DFT results

When Dy3SnC(111) (Pm-3m, no. 221) (outermost layer C, subsurface Dy3Sn) is calculated with DFT (r2SCAN), the work function Φ is 4.15 eV.
In the lab, Cu6Fe2SnS8 (P-4m2) shows a volume of 18.22 Å³/atom (diffraction). We ran DFT (r2SCAN) on Cu6Fe2SnS8 (P-4m2) and found that its volume per atom is 17.9 Å³/atom.
When Mn replacing Zr (Mn_Zr) in scheelite-type ZrSiO4 is calculated with hybrid DFT (HSE06), the ε(−1/−2) − E_v is 2.21 eV and the E_c − ε(−1/−2) is 3.77 eV.
When Gd2CBr(10-11) (P6_3/mmc, no. 194) (outermost layer Br, subsurface Gd and C) is calculated with DFT (r2SCAN), the work function Φ is 2.39 eV.
We ran r²SCAN+rVV10 with HSE06 band edges on Fe replacing Li (Fe_Li) in Li2Ba2SbAs (P-6m2, no. 187) (site 1d at 1/3 2/3 0.5) and found that its number of unpaired electrons (q = +1) is 4 and its number of unpaired electrons (q = 0) is 3.
When the (10-1) surface of X2-Lu2SiO5 (C2/c) (ending in O over O and Lu) is calculated with DFT (r2SCAN), the shift of the outer O atoms toward the vacuum, relative to the slab midplane is -0.12 angstrom.
When F replacing S (F_S) in AgCuHgGeS4 (I-4, no. 82) (in the growth that favours it most) is calculated with r²SCAN with HSE06 band edges, the energy of defect formation with the Fermi level at the gap centre is 0.66 eV.
When Pd2Te3 (R-3m, no. 166) is calculated with r²SCAN+rVV10, the monolayer strain on release from the crystal is -4.8 %, the basal spacing of the crystal is 8.36 angstrom and the shortest interlayer contact is 3.30 angstrom.